When Li2CaTa2O7 (I4/mmm, tetragonal) is calculated with r²SCAN, the volume is 12 Å³/atom. Measurements on Cs2PdI2Br4 (I4/mmm) find a volume of 36.38 Å³/atom (diffraction). When Cs2PdI2Br4 (I4/mmm, tetragonal) is calculated with HSEsol, the volume is 35 Å³/atom. When La2Se3 (Pnma) is calculated with HSE06, the volume is 28 Å³/atom. We ran r2SCAN+rVV10 on AgTlPo (Pnma, orthorhombic) and found that its volume is 29 Å³/atom. When GdNi4P2 (P42/mnm, tetragonal) is calculated with r²SCAN, the volume is 13 Å³/atom. We ran r2SCAN+rVV10 on Li2LuYTe4 (P-3m1, trigonal) and found that its volume is 28 Å³/atom. When LiCr5S8 (P-1, triclinic) is calculated with r²SCAN, the volume is 17 Å³/atom. Experimentally, TlInS2 (R-3m) has a volume of 23.39 Å³/atom (diffraction). We ran PBE on TlInS2 (R-3m) and found that its volume is 25 Å³/atom. We ran r2SCAN+U on Ni2CoF6 (P42/mnm, tetragonal) and found that its volume is 11 Å³/atom. We ran HSE06 on BaSrTi2O6 (Fm-3m) and found that its volume is 12 Å³/atom. We ran r²SCAN on ZrAuAl (P-6m2, hexagonal) and found that its volume is 18 Å³/atom. When Cs9Ni8O17 (Cm, monoclinic) is calculated with r2SCAN+U, the volume is 23 Å³/atom.